WC gives ClF2Li3 (P-3m1) a Hill shear modulus of 21.88 GPa, a VRH-averaged elastic modulus E of 56.93 GPa, an elastic modulus C11 of 91.63 GPa, an elastic modulus C12 of 39.07 GPa and an elastic modulus C13 of 20.03 GPa.
r2SCAN+SOC gives Si2Ta2TiZr (I4mm) an average DOS within approximately ±0.4 eV of the Fermi level of 0.519 states/eV per atom.
SG4 gives MgHgS2 (C2/m) a theoretical electronic band gap of 1.47 eV.
PET-OMAD-S (machine-learned potential) gives AlMoW2 (P42/mmc) a Hill shear modulus of 132.1 GPa, a VRH-averaged elastic modulus E of 335.3 GPa, an elastic modulus C11 of 482.1 GPa, an elastic modulus C12 of 119.8 GPa, an elastic modulus C13 of 124.2 GPa and an elastic modulus C33 of 476.7 GPa.
r2SCAN+rVV10 gives Nb2Ru (P-3m1) (in the unit cell of Hf2Ru) an average DOS within approximately ±0.2 eV of the Fermi level of 0.444 states/eV per atom.
PBEsol predicts that RbPBr6 (C2/m) (-1.5% biaxial strain in the (001) plane) has a minimum optical phonon frequency ω_min at the Γ point (imaginary modes negative) of 23.92 cm-1.
r2SCAN+D3(BJ) gives 3R-tantalum disulphide (uniaxially strained by -1% along [0001]) a lattice parameter a of 3.320 Å, a c-axis lattice parameter of 18.13 Å, a crystal density of 7.054 g/cm^3, an average distance from each atom to its closest neighbor of 2.465 Å, a shortest Ta–neighbor distance in the first coordination shell of 2.464 Å and a maximum first-shell Ta–neighbour separation r_max of 2.466 Å. In the lab, unstrained TaS2 (3R, R3m) shows a = 3.32, c = 17.9 Å. In the lab, unstrained TaS2 (hexagonal, P63/mmc) shows a density of 6.86 g/cm³.
PBEsol gives Bi2CdK2Sn (P3m1) (in the unit cell of K2PbSnBi2) (remark: without LO-TO splitting) a highest optical phonon frequency at Γ of 166 cm-1.
SevenNet-0+D3(BJ) (machine-learned potential) predicts that BaNiF6 (R-3m) (-1% uniaxial strain along [1-100]) has an energy relative to the unstrained structure of 0.226 meV atom⁻¹ and a stress along the uniaxial loading direction (positive for tension) of -0.542 GPa.
HSE06 gives GeHf2 (I4/mcm) (uniaxially strained by +1% along [110]) a minimum optical phonon frequency ω_min at the Γ point (imaginary modes negative) of 76.12 cm-1.
Stillinger-Weber (force field) gives Cd3Hg2Se6Zn (P1) a Hill shear modulus of 26.62 GPa, a VRH-averaged elastic modulus E of 68.83 GPa, a maximum zone-centre phonon frequency ω_max of the modelled cell of 296.1 cm-1, an enthalpy of mixing ΔH_mix from the Cc end members HgZn2Se3 and HgCd2Se3 of 4.044 meV atom⁻¹, a Poisson's ratio (Voigt–Reuss–Hill average) of 0.293 and a polycrystalline P-wave velocity of 3.722 km/s.
HSE06 predicts that VW2 (I4/mmm) (sheared by +3% between the [001] and [110] axes) has a minimum optical phonon frequency ω_min at the Γ point (imaginary modes negative) of 161.5 cm-1.
OFR2 gives NSc2 (P63mc) (biaxially strained by +3.6% in the (11-20) plane, cell otherwise fixed) a theoretical electronic band gap of 0.00 eV.
CAM-B3LYP predicts that 2H-WTe2 (P63/mmc) (+1.6% biaxial strain in the (0001) plane) has a theoretical electronic band gap of 3.32 eV. Measurements on WTe2 (Pmn21) find a band gap of 0.07 eV (nanostructure, 1 layer, micro-focus laser ARPES at 30-40 K).
SevenNet-0 (machine-learned potential) gives Zr4AgAu3Zn4 (Imm2) a Hill shear modulus of 22.09 GPa, a VRH-averaged elastic modulus E of 62.29 GPa, a maximum zone-centre phonon frequency ω_max of the modelled cell of 192.5 cm-1, an enthalpy of mixing ΔH_mix from the P-6m2 end members ZrAgZn and ZrAuZn of -13.44 meV atom⁻¹, a Poisson's ratio (Voigt–Reuss–Hill average) of 0.410 and a polycrystalline P-wave velocity of 3.809 km/s.
LDA gives CaNi4S8 (R-3m) an average DOS within approximately ±0.4 eV of the Fermi level of 0.710 states/eV per atom.
HSE12 gives AuLuY2Zn2 (P-3m1) an average DOS within approximately ±0.2 eV of the Fermi level of 0.533 states/eV per atom.
PBEsol gives Hf5S6Ti (P-62m) an atomic volume of 16.3 Å^3/atom.
PET-MAD-S 1.6 (machine-learned potential) gives Mg2Pb3S3Se2 (R3m) a minimum optical phonon frequency ω_min at the Γ point (imaginary modes negative) of 33.78 cm-1.
HSE06 gives MgPb2Sn2Te5 (R3m) an electron band mass of 0.14 mₑ.
PBEsol predicts that Ca2HfS4 (I4/mmm) has a formation energy per atom of -1.73 eV/atom.
SevenNet-0 (machine-learned potential) predicts that BBaLiO3 (C2/m) has a formation energy per atom of -2.58 eV/atom.
HSE06 predicts that AuIn2Ti (P4/mmm) (-3.6% [001] uniaxial strain, lateral dimensions fixed) has an average DOS within approximately ±0.2 eV of the Fermi level of 0.420 states/eV per atom, an average v_F of 5.339 10⁵ m/s, an energy relative to the unstrained structure of 13.41 meV atom⁻¹ and a stress along the uniaxial loading direction (positive for tension) of -6.687 GPa.
PET-OMat-S (machine-learned potential) gives Al2AsGa2PSb2 (C2) a polycrystalline P-wave velocity of 4.874 km/s, a transverse sound velocity v_t of the polycrystalline aggregate of 2.830 km/s and an elastic-constant Debye temperature T_D of 316.2 K.
TM gives HgO6Pb2Zn (R3) a formation energy per atom of -0.94 eV/atom.
PBEsol gives Cd3MgSe6Zn2 (P1) a formation energy per atom of -0.70 eV/atom.
r2SCAN gives Cd3Zn3SeTe5 (P3m1) (at 0.5 GPa) (remark: without LO-TO splitting) a highest optical phonon frequency at Γ of 220 cm-1.
PET-OMat-S (machine-learned potential) predicts that PPdY (P63/mmc) (in the unit cell of LaPdP) (remark: without LO-TO splitting) has a highest optical phonon frequency at Γ of 237 cm-1.
r2SCAN predicts that Y2SeSCl2 (Pmm2) (remark: doubtful: it includes the strain energy of another functional's geometry) has an enthalpy of mixing ΔH_mix from the Pmmn end members YSCl and YSeCl of 10.02 meV atom⁻¹.
HSE06 gives Ag2IrPd5 (P2/m) a formation energy per atom of 0.04 eV/atom.
HSE06 predicts that Li7Zn (Fm-3m) has an average DOS within approximately ±0.2 eV of the Fermi level of 0.430 states/eV per atom.
HSE06 predicts that BeMgS4Zn2 (P-42m) (remark: doubtful: it includes the strain energy of another functional's geometry) has an enthalpy of mixing ΔH_mix from the P-43m end members BeZn3S4 and BeMg3S4 of 5.658 meV atom⁻¹.